{"formula": "monoclinic MgBe2Nb2S6", "sg": "Pm", "xc": "r²SCAN", "calculated energy band gap [eV]": 0.77}
{"formula": "cubic Ba2YNbO6", "sg": "Fm-3m", "xc": "GGA-PBE", "V/N [A^3/atom]": 15.4, "observed": "volume = 14.99 Å³/atom (diffraction)"}
{"formula": "tetragonal KAu2As", "sg": "I4_1/amd", "xc": "r²SCAN+rVV10", "total magnetic moment per atom [μ_B/atom]": 0.00}
{"formula": "orthorhombic Li4Ag2In", "sg": "Fmm2", "xc": "GGA-PBEsol", "total magnetic moment per atom [μ_B/atom]": 0.00}
{"formula": "rhombohedral Ag3V2F14", "sg": "R-3m", "xc": "r²SCAN+U", "calculated density [g/cm3]": 4.40, "energy relative to the most stable decomposition products [meV per atom]": 29, "electronic DOS g(EF) [per eV per atom]": 0.29}
{"formula": "LiBeF3", "sg": "C2/c", "xc": "r²SCAN0", "calculated minimum direct band gap [eV]": 12.07}
{"formula": "LiFeAs", "sg": "P4/nmm", "xc": "r²SCAN", "calculated density [g/cm3]": 4.84, "energy relative to the most stable decomposition products [meV per atom]": -19, "cohesive energy Ec [eV atom⁻¹]": 3.53, "electronic DOS g(EF) [per eV per atom]": 0.08}
{"formula": "tetragonal VMoO5", "sg": "P4/n", "xc": "r²SCAN+U+rVV10", "V/N [A^3/atom]": 12.6, "observed": "volume = 13.30 Å³/atom (diffraction)"}